First-principles data

GFN1-xTB (tight binding) run on B1 indium nitride finished: volume per atom = 14 Å³/atom [experiment: InN (P63mc): volume = 15.39 Å³/atom (diffraction)]
DFT (PBE) run on cubic elpasolite Rb₂KVF₆, -1.2% uniaxial strain along [111] finished: DOS near EF (about ±0.2 eV) = 0.755 states/eV per atom, spin polarisation of the electronic states near the Fermi level = 100 %, maximum spin magnetic moment on a single atom = 1.828 μB, energy relative to the unstrained structure = 0.140 meV/atom, uniaxial stress σ (positive in tension) = -0.258 GPa
DFT (PBEsol) run on PdNiSi₂ (palladium nickel silicide) in Pmc2₁, -0.8% uniaxial strain along [100] finished: DOS near EF (about ±0.2 eV) = 0.280 states/eV per atom, uniaxial stress σ (positive in tension) = -0.773 GPa
DFT (PBEsol) run on LaYO₃ (lanthanum yttrium oxide) in C2/m, -2% biaxial strain in the (001) plane finished: me* = 1.28 m_0
DFT (PBE) run on B1 F4 I1 Sr1 in F-43m finished: a-axis lattice constant = 8.013 Å, ρ = 3.891 g/cm3, mean nearest-neighbour distance = 1.969 Å
DFT (PBE) run on W₂MoN₃ (tungsten molybdenum nitride) in Amm2 finished: longest N bond length in the first coordination shell = 2.235 Å
HSE06@PBE run on NaLaZr₂O₆ (sodium lanthanum zirconium oxide) in Imm2, +1% uniaxial strain along [010] finished: theoretical energy gap = 5.7 eV
DFT (PBEsol) run on γ-TaNO, +3% biaxial strain in the (001) plane finished: volume per atom = 14 Å³/atom [experiment: unstrained TaNO (C2/m): volume = 13.51 Å³/atom (diffraction)]
DFT (PBE) run on ordered Ga₀.₅In₀.₅N in P4/mmm, at 3 GPa finished: a-axis lattice constant = 3.186 Å, c-axis lattice parameter = 4.496 Å, ρ = 7.733 g/cm3, mean nearest-neighbour distance = 2.248 Å, Ga-site bond length averaged over the 6 nearest neighbours = 2.251 Å
PBE0@PBE run on Bi₂S₃ (bismuth sulfide) in R-3m finished: theoretical lowest direct band-gap energy E_dir = 1.622 eV [experiment: Bi2S3 (Pnma): smallest direct gap = 1.7 eV (electrodeposited film)]
SevenNet-0 (machine-learned potential) run on Ge3Si in P3m1, -4.5% biaxial strain in the (0001) plane, other dimensions held finished: energy relative to the unstrained structure = 45.08 meV/atom, avg. in-plane stress (+ = tension) = -8.120 GPa
SCAN run on La₂TiRuO₆ (lanthanum titanium ruthenium oxide) in P4/mmm (remark: doubtful: it includes the strain energy of another functional's geometry) finished: formation enthalpy = -3.0 eV atom⁻¹
PBE+rVV10L run on InNaO (indium sodium oxide) in P4/mmm, +2.4% biaxial strain in the (001) plane, other dimensions held finished: DOS near EF (about ±0.2 eV) = 0.224 states/eV per atom, ⟨vF⟩ = 5.300 10⁵ m/s, energy relative to the unstrained structure = 4.812 meV/atom, avg. in-plane stress (+ = tension) = 1.869 GPa
DFT (PBEsol) run on fluorite-type nickel disilicide finished: lowest zone-center optical phonon frequency (negative if imaginary) = 310.3 1/cm
DFT (PBEsol) run on CuCrS₂ (copper chromium disulfide) in R3m, +3% biaxial strain in the (0001) plane, other dimensions held finished: maximum spin magnetic moment on a single atom = 2.684 μB, energy relative to the unstrained structure = 16.83 meV/atom [experiment: unstrained CuCrS2 (R3m): ordered moment = 2.37 μB (for Cr, by neutron diffraction)]
DFT (PBEsol) run on KNbS₃ (potassium niobium sulfide) in R3m finished: volume per atom = 23 Å³/atom